DFT results

* Al₂NiCo in #26: DFT-PBEsol lattice constant a 4.021 Å, lattice constant b 4.925 Å, lattice constant c 4.786 Å, density 6.013 g/cm³, mean distance to the nearest neighbour 2.417 Å
* HfZrGe2O8 in I-4, +1.6% biaxial strain in the (001) plane: DFT-PBE lattice constant a 4.991 Å, lattice constant c 10.50 Å, density 6.890 g/cm³, mean distance to the nearest neighbour 1.877 Å, shortest distance from Hf to its first shell of neighbours 2.175 Å, longest distance from Hf to its first shell of neighbours 2.269 Å
* FeCu3 in P4/mmm, +1.2% biaxial strain in the (001) plane: DFT-PBEsol lattice constant a 3.575 Å, lattice constant c 3.615 Å, density 8.859 g/cm³, mean distance to the nearest neighbour 2.528 Å, shortest distance from Fe to its first shell of neighbours 2.528 Å, longest distance from Fe to its first shell of neighbours 2.542 Å
* VNa₂Ge₃O₉ in #176: PBE+U lattice constant a 6.741 Å, lattice constant c 10.43 Å
* Zn₃Rb₂GeAs₄ in #21, biaxial ε_∥ = -2%, (001) plane: DFT-PBEsol lattice constant a 5.641 Å, lattice constant b 14.26 Å, lattice constant c 5.843 Å, density 5.223 g/cm³, mean distance to the nearest neighbour 2.708 Å, shortest distance from Zn to its first shell of neighbours 2.541 Å
* BiSb₃Se₃Te₃ in #160, +1.6% uniaxial deformation along [100]: PBE+D3(BJ) lattice constant a 4.224 Å, lattice constant c 57.72 Å, density 6.735 g/cm³, mean distance to the nearest neighbour 2.949 Å, shortest distance from Se to its first shell of neighbours 2.819 Å, longest distance from Se to its first shell of neighbours 3.081 Å
* In₈Ag₃Ni in #5, -0.5% uniaxial deformation along [001]: DFT-PBEsol lattice constant a 8.739 Å, lattice constant b 6.757 Å, lattice constant c 8.628 Å, density 8.677 g/cm³, mean distance to the nearest neighbour 2.779 Å, shortest distance from In to its first shell of neighbours 2.724 Å
* layered perovskite potassium tetrafluoromanganate(II): DFT-PBEsol lattice constant a 4.156 Å, lattice constant c 13.13 Å, density 3.063 g/cm³, mean distance to the nearest neighbour 2.221 Å [experiment: a = 4.19, c = 13.2 Å (K2NiF4 type, tetragonal, X-ray powder diffraction), density 3 g/cm³ (K2NiF4 type, pycnometry)]
* Ti2NbN3 in P-3m1, +0.8% biaxial strain in the (0001) plane: DFT-PBEsol lattice constant a 3.032 Å, lattice constant c 7.384 Å, density 6.515 g/cm³, mean distance to the nearest neighbour 2.124 Å, shortest distance from N to its first shell of neighbours 2.107 Å, longest distance from N to its first shell of neighbours 2.188 Å
* Cd₆SSe₅ in #8: DFT-PBE lattice constant a 16.05 Å, lattice constant b 4.343 Å, lattice constant c 10.34 Å, density 5.266 g/cm³, mean distance to the nearest neighbour 2.639 Å, β of the conventional cell 105.4 °
* Mn₂HoCAs in #63: DFT-PBE lattice constant a 3.695 Å, lattice constant b 10.64 Å, lattice constant c 7.086 Å
* W₃NbO₈ in #65, +4.5% uniaxial deformation along [001]: DFT-PBEsol (remark: doubtful: the cells may differ in a second way, such as a distortion that only some of them made, so their differences needn't come from the stated change) lattice constant a 6.869 Å, lattice constant b 6.928 Å, density 9.363 g/cm³, mean distance to the nearest neighbour 1.985 Å, shortest distance from O to its first shell of neighbours 1.952 Å, longest distance from O to its first shell of neighbours 2.110 Å
* In₂WB₂ in #44: DFT-PBEsol lattice constant a 3.274 Å, lattice constant b 8.645 Å, lattice constant c 5.445 Å, density 9.376 g/cm³, mean distance to the nearest neighbour 2.105 Å, shortest distance from B to its first shell of neighbours 1.718 Å
* TbEuNi2B8 in I4/mmm: PBE+U lattice constant a 7.618 Å, lattice constant c 8.586 Å
* Ru2Rh3Co3 in P3m1, +3% biaxial strain in the (0001) plane: DFT-PBEsol lattice constant a 2.714 Å, lattice constant c 16.36 Å, density 10.94 g/cm³, mean distance to the nearest neighbour 2.553 Å, shortest distance from Co to its first shell of neighbours 2.528 Å, longest distance from Co to its first shell of neighbours 2.714 Å
* HfZr3O8 in Amm2, -1% biaxial strain in the (001) plane: DFT-PBE lattice constant a 3.579 Å, lattice constant b 7.154 Å, lattice constant c 10.58 Å, density 7.111 g/cm³, mean distance to the nearest neighbour 2.064 Å, shortest distance from Hf to its first shell of neighbours 2.054 Å
* FeNi in #12, biaxial ε_∥ = +0.75%, (100) plane: DFT-PBE lattice constant a 8.299 Å, lattice constant b 2.542 Å, lattice constant c 4.422 Å, density 8.290 g/cm³, mean distance to the nearest neighbour 2.459 Å, shortest distance from Fe to its first shell of neighbours 2.459 Å [experiment: unstrained FeNi (tetrataenite, P4/mmm): density 8.28 g/cm³]
* Fe₃CrCo₂O₈ in #166, biaxial ε_∥ = -1.5%, (0001) plane: DFT-PBE lattice constant a 5.761 Å, lattice constant c 14.88 Å, density 5.422 g/cm³, mean distance to the nearest neighbour 1.921 Å, shortest distance from Fe to its first shell of neighbours 2.015 Å, longest distance from Fe to its first shell of neighbours 2.046 Å
* TaAg₂SbO₆ in #148: DFT-PBE lattice constant a 5.557 Å, lattice constant c 13.84 Å, density 8.271 g/cm³, mean distance to the nearest neighbour 2.089 Å
* corundum-type vanadium(III) oxide: DFT-PBE lattice constant a 4.909 Å, lattice constant c 14.16 Å, density 5.051 g/cm³, mean distance to the nearest neighbour 1.971 Å, shortest distance from O to its first shell of neighbours 1.971 Å, longest distance from O to its first shell of neighbours 2.047 Å [experiment: a = 4.99, c = 13.98 Å (karelianite), density 4.87 g/cm³ (293 K)]
* PdPtFeMn in #47: DFT-PBE (remark: not the ground state) lattice constant a 3.662 Å, lattice constant b 3.962 Å, lattice constant c 3.987 Å, density 11.83 g/cm³, mean distance to the nearest neighbour 2.698 Å
* Al₂InP₃ in #156, pressurized to 2 GPa: DFT-PBE lattice constant a 3.961 Å, lattice constant c 9.726 Å, density 3.289 g/cm³, mean distance to the nearest neighbour 2.388 Å, shortest distance from Al to its first shell of neighbours 2.348 Å, longest distance from Al to its first shell of neighbours 2.403 Å
* PbCu₄MnGd in #62: PBE+U lattice constant a 8.607 Å, lattice constant b 5.043 Å, lattice constant c 10.93 Å
* Ag₄SrAsSb in #160: DFT-PBEsol lattice constant a 4.598 Å, lattice constant c 24.47 Å, density 7.957 g/cm³, mean distance to the nearest neighbour 2.785 Å, shortest distance from As to its first shell of neighbours 2.662 Å, longest distance from As to its first shell of neighbours 2.706 Å
* GeSiCSn in #25, pressurized to 16 GPa: DFT-r2SCAN lattice constant a 3.114 Å, lattice constant b 3.838 Å, lattice constant c 5.310 Å, density 6.055 g/cm³, mean distance to the nearest neighbour 2.039 Å, shortest distance from C to its first shell of neighbours 1.847 Å
* Ta10Ge3Si3 in Fmm2, +1% uniaxial strain along [100]: DFT-r2SCAN lattice constant a 9.396 Å, lattice constant b 11.94 Å, lattice constant c 9.279 Å, density 13.47 g/cm³, mean distance to the nearest neighbour 2.601 Å, shortest distance from Ta to its first shell of neighbours 2.561 Å
* HfTi3O8 in Pmmm, -0.8% uniaxial strain along [010]: DFT-r2SCAN lattice constant a 3.043 Å, lattice constant b 6.521 Å, lattice constant c 6.591 Å, density 5.714 g/cm³, mean distance to the nearest neighbour 1.967 Å, shortest distance from Ti to its first shell of neighbours 1.922 Å
* Pt₂Si₃ in #194, biaxial ε_∥ = -1.5%, (0001) plane: DFT-PBE lattice constant a 3.882 Å, lattice constant c 12.21 Å, density 9.884 g/cm³, mean distance to the nearest neighbour 2.460 Å, shortest distance from Pt to its first shell of neighbours 2.418 Å, longest distance from Pt to its first shell of neighbours 2.743 Å [experiment: Pt2Si3 (P63/mmc): a = 3.841, c = 11.924 Å (film, X-ray diffraction)]
* ordered Ta₀.₅Nb₀.₅O₂ in #65, pressurized to 10 GPa: DFT-r2SCAN lattice constant a 6.917 Å, lattice constant b 6.927 Å, lattice constant c 2.851 Å, density 8.214 g/cm³, mean distance to the nearest neighbour 1.984 Å, shortest distance from Nb to its first shell of neighbours 1.997 Å
* MgZn3O4 in P3m1, +3% uniaxial strain along [0001]: DFT-PBEsol lattice constant a 3.221 Å, lattice constant c 10.68 Å, density 4.924 g/cm³, mean distance to the nearest neighbour 1.979 Å, shortest distance from O to its first shell of neighbours 1.965 Å, longest distance from O to its first shell of neighbours 1.998 Å
* Sn₃CGe₂ in #119, biaxial ε_∥ = +0.75%, (001) plane: DFT-PBE lattice constant a 4.142 Å, lattice constant c 17.58 Å, density 5.651 g/cm³, mean distance to the nearest neighbour 2.497 Å, shortest distance from Ge to its first shell of neighbours 2.630 Å, longest distance from Ge to its first shell of neighbours 2.638 Å
* FeAl₃Co₄ in #229: DFT-PBE lattice constant a 5.709 Å, density 6.649 g/cm³, mean distance to the nearest neighbour 2.472 Å